SnGe2SiO8 [No. 2] | GGA-PBEsol | d_max from O to its first coordination shell 2.055 Å
Pb2SnTiO6 [R3m] | DFT-LDA | orientationally averaged effective hole mass (harmonic average) 0.701 mₑ
HgZnSe2 [No. 160] | optB86b-vdW (remark: without LO-TO splitting) | ω_max(Γ) 203 1/cm
1T-HfSe2 [No. 164] | rev-vdW-DF2 (remark: without LO-TO splitting) | ω_max(Γ) 215 1/cm
CdZnC4N4S4 [No. 82] | HSE06@PBE | calculated bandgap 4.78 eV
PtNiGeSi [Pmn21], +1% uniaxial strain along [010] | GGA-PBE | d_max from Ni to its first coordination shell 3.098 Å | average lateral strain -0.410 %
cubic perovskite KMgF3 | PET-OMat-S (machine-learned potential) | cell volume per atom 13.3 Å3/atom [lab value: volume 12.67 Å³/atom (diffraction)]
BiSbSe3 [R3m], at 2 GPa | GGA-PBEsol | cell volume per atom 24.9 Å3/atom
Hf2TiN3 [No. 164], +4.5% (0001) biaxial strain | PET-OMAD-S (machine-learned potential) | total energy per atom referenced to zero strain 49.44 meV atom⁻¹ | average in-plane stress (tensile positive) 16.59 GPa
TiNbRu2 [No. 225], external pressure of 10 GPa | SevenNet-0 (machine-learned potential) | cell volume per atom 14.8 Å3/atom
PbGeF8 [No. 12] | PBE+D3(BJ) (remark: doubtful) | orientationally averaged effective hole mass (harmonic average) 7.468 mₑ
Pb4SeS3 [No. 221] | MACE-MPA-0 (machine-learned potential) | cell volume per atom 28.1 Å3/atom
Na2BiVO6 [No. 146], constrained to the Na2BiNbO6 lattice | GGA-PBEsol (remark: doubtful) | me* 0.98 mₑ
ZnTa2O6 [No. 12], external pressure of 10 GPa | GGA-PBEsol | d_max from Zn to its first coordination shell 1.887 Å | relative volume change -7.006 %
BaPbTi2O6 [No. 25], +1.6% (010) biaxial strain | GGA-PBEsol | cell volume per atom 12.9 Å3/atom
Pt3NiGeSi3 [No. 6] | WC (remark: doubtful: it includes the strain energy of another functional's geometry) | formation energy per atom -0.61 eV atom⁻¹
HfZrSi2O8 [No. 119], +1.5% (001) biaxial strain | DFT-LDA | cell length a 6.640 Å | length of lattice vector c 5.876 Å | theoretical density 5.818 g cm⁻³ | average distance from each atom to its closest neighbor 1.709 Å | minimum first-shell coordination distance d_min of Zr 2.142 Å | d_max from Zr to its first coordination shell 2.236 Å
rutile SnO2, -1.5% strain applied along the [100] axis | rigid-ion Morse (force field) (remark: without LO-TO splitting) | ω_max(Γ) 864 1/cm [lab value: unstrained SnO2 (rutile, P42/mnm): highest zone-centre phonon 779.5 cm⁻¹ (powder, 80 K, Raman spectroscopy)]
AlBN2 [No. 59], external pressure of 1.5 GPa | rev-vdW-DF2 | cell volume per atom 9.2 Å3/atom
Eu4Pd8Cu4C [No. 123] | PBE+U | highest spin magnetic moment among all atomic sites 6.720 Bohr magnetons
CoNi4Si10 [No. 166], -1.5% strain applied along the [0001] axis | GGA-PBE | density of states within about 0.4 eV of the Fermi energy 0.236 states/eV per atom | total energy per atom referenced to zero strain 2.215 meV atom⁻¹ | σ (uniaxial, tension positive) -3.652 GPa
Sb4As3I3 [No. 12], -2% (001) biaxial strain | PBE+D3(BJ) | cell length a 20.84 Å | length of lattice vector b 3.942 Å | length of lattice vector c 7.109 Å | theoretical density 6.214 g cm⁻³ | average distance from each atom to its closest neighbor 2.797 Å | minimum first-shell coordination distance d_min of Sb 2.779 Å
cubic KBH4 [No. 216], -1% strain applied along the [110] axis | WC | cell volume per atom 11.6 Å3/atom [lab value: unstrained KBH4 (P42/nmc): volume 12.01 Å³/atom (diffraction)]
InGa7P5As3 [No. 8], +2% strain applied along the [010] axis | HSE06@PBE (remark: doubtful: the k-mesh, or the interpolation on it, may be too coarse) | calculated lowest direct bandgap 1.419 eV
Sr2InTaO6 [No. 123] | HSE06@PBE | calculated lowest direct bandgap 4.229 eV [lab value: Sr2InTaO6 (P21/c): band gap 3.84 eV (powder, diffuse reflectance)]
NaAgTa2O6 [No. 146] | PBE+U | me* 0.47 mₑ
WMoO6 [No. 123] | GGA-PBE | cell volume per atom 14.0 Å3/atom
Al3NSb2 [No. 156], -1.2% (0001) biaxial strain | GGA-PBE | strain component in the direction normal to (0001) 0.768 %
WSSe, sheet | GGA-PBEsol (remark: doubtful) | conduction band minimum below the vacuum level 3.29 eV
AlIr [No. 166], constrained to the AlCu lattice | GGA-PBE | density of states within about 0.2 eV of the Fermi energy 0.457 states/eV per atom | mean Fermi velocity ⟨vF⟩ 7.652 10⁵ m/s
Cu2HfVO4 [No. 123], external pressure of 16 GPa | GGA-PBEsol | relative volume change -6.222 %
In5P2As3 [No. 160] | PET-OMAD-S (machine-learned potential) | incompressibility 57 GPa